Q: What does HSE06 hybrid DFT give for LiGeSeS (space group P-1)?
A: The theoretical least direct gap is 2.29 eV, the theoretical band gap with spin-orbit coupling is 2.16 eV, the density is 3.50 g/cm³ and the energy above competing phases is 44 meV/atom.

Q: What does r2SCAN meta-GGA give for the (210) α-zirconium monosilicide surface?
A: The surface energy is 1.6 J/m2.

Q: What does r²SCAN+rVV10 give for the (10-14) CsScSeS surface (space group R3m)?
A: The surface energy is 0.4 J/m2.

Q: What does r2SCAN meta-GGA give for kesterite CuZn2InS4?
A: The volume is 20 Å³/atom.

Q: What does HSE06 hybrid DFT give for Rh2BiSb (space group Amm2)?
A: The theoretical band gap is 0.0 eV.

Task: estimate the r²SCAN+rVV10 result for LiInO2 (lithium indate) (space group Pnma).
Answer: density 5.84 g/cm³, energy above competing phases -48 meV/atom and cohesive energy 4.49 eV/atom

Task: estimate the r2SCAN meta-GGA result for TbNi2Si2 (space group I4/mmm).
Answer: shear modulus 78 GPa and Young's modulus 199 GPa

Q: What does a hydrogen-like model (on r²SCAN+rVV10's band mass) give for Be_Al in ordered AlSb0.5P0.5 (space group I-42d) (remark: a hydrogen-like estimate)?
A: The defect's deepest level, from the nearer band edge is 0.06 eV and the defect's acceptor level, above the valence-band top is 0.06 eV.

Task: estimate the r²SCAN+rVV10 result for Li2Mo3Te4 (space group R3).
Answer: energy of formation -0.5 eV/atom

Q: What does r²SCAN+rVV10 give for Sr13Pd2 (space group P-1)?
A: The largest atomic moment is 0.05 μB, the magnetisation is 0.02 T and the size of the spin polarisation at Fermi level is 1 %.

Task: estimate the r2SCAN meta-GGA result for Mo6Zn3GeN2 (space group R32).
Answer: density 9.28 g/cm³, cohesive energy 4.46 eV/atom and states at Fermi level 0.735 per eV per atom

Experimentally, FeO (Fm-3m) has an ordered moment of 4.03 μB (for Fe, for the composition Fe₀.₉₉O, at 8 K, by neutron diffraction, on a powder).
Q: What does r2SCAN meta-GGA give for FeO (iron monoxide) (space group C2/m)?
A: The largest atomic moment is 3.30 μB and the magnetisation is 0.00 T.